revTPSS gives MgZn2O3 (R3) (at 5 GPa) an electron effective mass of 0.22 m0. PBE+D3(BJ) gives InAlNSb (Pm) (+1.6% biaxial strain in the (001) plane) a density of states within about 0.2 eV of the Fermi energy of 0.280 states/eV per atom, an energy difference ΔE with respect to the unstrained lattice of 4.718 meV/atom and an average of the two in-plane principal stresses (tension taken as positive) of 2.358 GPa. PBE+D3 gives In6S2Se3Te4 (Cm) a volume per atom of 30.3 Å³ per atom. PBE+U predicts that BaB2VO6 (R-3) has a largest on-site spin moment of 1.030 Bohr magnetons. PBE gives InGa3N2AsP (Cm) a formation energy per atom of -0.14 eV/atom. r2SCAN gives BaSrZr2O6 (P4/mmm) (at 6 GPa) a dilatation ΔV/V of -3.323 %. MACE-MPA-0 (machine-learned potential) predicts that Cu4In7Sn (P-43m) has a formation energy per atom of -0.01 eV/atom. PBEsol gives AuPdIn (P63/mmc) a ρ of 13.46 g/cc, a mean NN distance of 2.709 Å, an a of 4.618 Å, a lattice parameter c of 5.589 Å and a mean bond length between the Pd site and its 11 nearest neighbours of 2.877 Å. LDA predicts that VMoH (Cm) (in the TiMoH lattice) has a density of states within about 0.2 eV of the Fermi energy of 0.427 states/eV per atom and a Fermi-surface average of vF of 5.000 10⁵ m/s. PBE gives NiAgAl3 (P3m1) (biaxially strained by +2.4% in the (0001) plane) a density of states within about 0.4 eV of the Fermi energy of 0.237 states/eV per atom, an energy difference ΔE with respect to the unstrained lattice of 12.95 meV/atom and an average of the two in-plane principal stresses (tension taken as positive) of 5.313 GPa. Experimentally, ZrO2 (monoclinic, P21/c) has a smallest direct gap of 5.3 eV (electron energy loss spectroscopy). LDA predicts that ZrO2 (Pca21) has a theoretical minimum direct band gap of 3.885 eV. BLYP gives GeSiO4 (Cc) (+1% biaxial strain in the (100) plane) a theoretical band-gap energy of 4.66 eV. In experiments on InS (β, orthorhombic, Pnnm), the band gap is 2.07 eV (indirect). HSE06 gives InS (P63/mmc) a theoretical band-gap energy of 1.67 eV. PW91 predicts that Ba2HfPbO6 (P4/mmm) has a theoretical minimum direct band gap of 0.515 eV. PBEsol gives Ti2Si3C5 (R3m) (biaxially strained by -2.4% in the (0001) plane) a hole effective mass (harmonic mean over directions) of 0.761 m0, an energy difference ΔE with respect to the unstrained lattice of 18.52 meV/atom and an average of the two in-plane principal stresses (tension taken as positive) of -11.27 GPa. When NaYbSe2 (R-3m) is measured, the band gap is 1.9 eV (optical absorption). r2SCAN gives NaYbSe2 (R-3m) (remark: 4f levels left out) a theoretical band-gap energy of 2.35 eV. PBEsol gives CsMoF3 (Pm-3m) an a of 4.280 Å, a ρ of 6.056 g/cc and a mean NN distance of 2.317 Å. PET-MAD-S 1.6 (machine-learned potential) gives ordered Mg0.75Zn0.25O (Pm-3m) a volume per atom of 9.4 Å³ per atom. PET-MAD-S 1.6 (machine-learned potential) gives Zr2AuCuSi4 (P-4m2) (remark: without LO-TO splitting) an ω_max(Γ) of 343 cm⁻¹. PBEsol predicts that W2MoSi6 (C2/m) (uniaxial strain ∥ [100]: +0.75%) has a volume per atom of 13.4 Å³ per atom. PBE+D3(BJ) predicts that PbF4 (I4/mmm) (under an applied pressure of 8 GPa) has a dilatation ΔV/V of -16.61 %. PBE+D3(BJ) gives ordered AlP0.5As0.5 (P-4m2) a volume per atom of 21.5 Å³ per atom. revPBE+D3(BJ) predicts that a sheet of Si has a vacuum work function of 4.52 eV. LAK gives ordered In1.5Ga0.5AsBi (P-4m2) a theoretical band-gap energy of 0.00 eV. SevenNet-0 (machine-learned potential) gives MnFe2CoB2 (Cm) a VRH shear modulus G of 90.89 GPa, a Young's modulus (Voigt–Reuss–Hill average) of 234.9 GPa, a Poisson's ratio νH in the Hill approximation of 0.292, a longitudinal wave speed cL in a polycrystal of 6.346 km/s, an aggregate shear-wave velocity VS of 3.436 km/s and a θD from the mean sound velocity of 551.2 K. r2SCAN+rVV10 gives Fe2OSe (P4/mmm) (remark: not the ground state) a density of states within about 0.2 eV of the Fermi energy of 0.562 states/eV per atom, a Fermi-surface average of vF of 2.572 10⁵ m/s, a spin polarization near the Fermi level of -40.97 % and a largest on-site spin moment of 3.485 Bohr magnetons. r2SCAN predicts that Cs3FeNi2F9 (P63/mmc) has a largest on-site spin moment of 3.680 Bohr magnetons. HSE06@PBE predicts that a freestanding sheet of ordered PbS0.5Se0.5 (isotropic in-plane strain of +1%) has a theoretical band-gap energy of 1.81 eV. GFN1-xTB (tight binding) predicts that NbMoS4 (P-3m1) (+1.6% biaxial strain parallel to (0001), zero out-of-plane strain) (remark: doubtful: it relaxed to a cell whose proportions differ from the given one's by over 8%) has a density of states within about 0.4 eV of the Fermi energy of 0.469 states/eV per atom, an energy difference ΔE with respect to the unstrained lattice of 4.727 meV/atom and an average of the two in-plane principal stresses (tension taken as positive) of 2.555 GPa. LDA gives B2NP (P-6m2) a lowest optical-branch frequency at the BZ center (negative for an imaginary mode) of -211.5 cm⁻¹. r2SCAN predicts that VNbO4 (Pc) (+1.6% biaxial strain parallel to (001), zero out-of-plane strain) has a theoretical band-gap energy of 0.00 eV. PBE gives CaCu2O2 (I41/amd) a lowest optical-branch frequency at the BZ center (negative for an imaginary mode) of -27.10 cm⁻¹, an average high-frequency dielectric constant of 6.410 and a mean long-wavelength refractive index of 2.532.